monoclinic K2CaHfS4 (space group No. 10) by BEEF-vdW (remark: without LO-TO splitting) => maximum zone-center phonon frequency (no LO-TO splitting) 305 cm⁻¹
Pb2Zn3CdO6 (space group C2) by HSE06 (remark: without LO-TO splitting) => maximum zone-center phonon frequency (no LO-TO splitting) 591 cm⁻¹
triclinic ordered SnS1.5Se0.5 (space group No. 2), (100) biaxial strain, ε = +1.6% by CHGNet 0.3.0+D3(BJ) (machine-learned potential) (remark: without LO-TO splitting) => maximum zone-center phonon frequency (no LO-TO splitting) 271 cm⁻¹
orthorhombic silicon dioxide (space group No. 72), under uniaxial strain of -3.6% in the [100] direction by r2SCAN (remark: without LO-TO splitting) => maximum zone-center phonon frequency (no LO-TO splitting) 1236 cm⁻¹; vs observed: unstrained SiO2 (P42/mnm): highest zone-centre phonon = 966.2 cm⁻¹ (Raman)
tetragonal Nb8Ag (space group No. 139), (001) biaxial strain, ε = +1% by GFN1-xTB (tight binding) (remark: without LO-TO splitting) => maximum zone-center phonon frequency (no LO-TO splitting) 205 cm⁻¹
triclinic TeICl (space group No. 1) by r²SCAN+D3(BJ) (remark: without LO-TO splitting) => maximum zone-center phonon frequency (no LO-TO splitting) 335 cm⁻¹
tetragonal Rb3TlCl4 (space group No. 139), (100) plane strained biaxially by +3%, remaining dimensions unchanged by PBEsol (remark: without LO-TO splitting) => maximum zone-center phonon frequency (no LO-TO splitting) 129 cm⁻¹
tetragonal AgIn2AsS2 (space group No. 119), pressurized to 1 GPa by PBEsol (remark: without LO-TO splitting) => maximum zone-center phonon frequency (no LO-TO splitting) 296 cm⁻¹
tetragonal MoMnFeAl (space group No. 99), (100) plane strained biaxially by +3.6%, remaining dimensions unchanged by PBEsol (remark: without LO-TO splitting) => maximum zone-center phonon frequency (no LO-TO splitting) 328 cm⁻¹
TaNb2Co2Mo (space group Cmmm) by r2SCAN (remark: without LO-TO splitting) => maximum zone-center phonon frequency (no LO-TO splitting) 256 cm⁻¹
tetragonal Fr2K2OCl2 (space group No. 139) by optPBE-vdW (remark: without LO-TO splitting) => maximum zone-center phonon frequency (no LO-TO splitting) 266 cm⁻¹
rhombohedral NaLuSb2O6 (space group No. 146), at the lattice parameters of NaLuBi2O6 by PBEsol (remark: without LO-TO splitting) => maximum zone-center phonon frequency (no LO-TO splitting) 610 cm⁻¹